Simulation summary

Within HSE, Sr(N3)2 in Ccce is found to have a theoretical direct band gap of 4.69 eV.
Within HSE, Lu3Sc2Ga3O12 garnet is found to have a theoretical direct band gap of 5.54 eV.
Na6SnO5 in I4mm was studied in HSE, where its theoretical direct band gap equals 3.42 eV, its theoretical energy gap including spin-orbit interaction equals 3.42 eV, its mass per unit volume equals 3.55 g/cm³ and its energy relative to competing phases equals 6 meV per atom.
Hg4BrF in I4mm was studied in HSE, where its theoretical direct band gap equals 0.81 eV.
Within HSE, PbBiHg2F7 in Cmcm is found to have a theoretical direct band gap of 3.58 eV and a mass per unit volume of 7.03 g/cm³.
dolomite-type SrSn(BO3)2 was studied in HSE, where its theoretical direct band gap equals 6.33 eV, its mass per unit volume equals 4.51 g/cm³ and its energy relative to competing phases equals -20 meV per atom.
Within HSE, BaCaS2 in R-3m is found to have a theoretical direct band gap of 3.55 eV.
sinhalite (MgAlBO4) was studied in HSE, where its theoretical direct band gap equals 8.41 eV.
PdZr2SeS3 in Pm was studied in r²SCAN, where its theoretical direct band gap equals 0.83 eV.
K3TaSe4 in I-43m was studied in HSE, where its theoretical direct band gap equals 2.84 eV.
Li4(BH4)Cl3 in Cmc2_1 was studied in HSE, where its theoretical direct band gap equals 7.68 eV.
Within r2SCAN+rVV10, LiUO2(BO3) in P1 is found to have a theoretical direct band gap of 2.54 eV.
Within r²SCAN, ZnPtTeO6 in P321 is found to have a theoretical direct band gap of 1.87 eV.
Within HSE, Lu4C3 in I-43d is found to have a theoretical direct band gap of 1.27 eV and a mass per unit volume of 10.94 g/cm³.
RbAgTe in Pmma was studied in HSE06+D3, where its theoretical direct band gap equals 1.78 eV, its mass per unit volume equals 5.18 g/cm³ and its energy relative to competing phases equals 99 meV per atom.
K2ZnSiO4 in I-4 was studied in HSE, where its theoretical direct band gap equals 5.72 eV.
Cs2SnBi2 in Ibam was studied in HSE, where its theoretical direct band gap equals 1.15 eV.
Within HSE, AgBiSeCl2 in Cmcm is found to have a theoretical direct band gap of 1.96 eV.
Within HSE, zavaritskite (BiOF) in P4/nmm is found to have a theoretical direct band gap of 4.55 eV. Experiment gives it a band gap of 3.6 eV (direct).
Within HSE, KAlBr4 in Pnna is found to have a theoretical direct band gap of 5.38 eV.
Within HSE, TlSbSe2 in C2/c is found to have a theoretical direct band gap of 1.52 eV. In the lab, TlSbSe2 (monoclinic, P21) shows a band gap of 0.82 eV (single crystal).
SrZnO2 in Pnma was studied in r2SCAN+rVV10, where its theoretical direct band gap equals 2.77 eV. When SrZnO2 (Pnma) is measured, the band gap is 3.95 eV (nanostructure, optical absorption edge).
Within r²SCAN, CsBr2F in P2/m is found to have a theoretical direct band gap of 2.56 eV.
Sc2O2S in P-3m1 was studied in HSE, where its theoretical direct band gap equals 3.93 eV.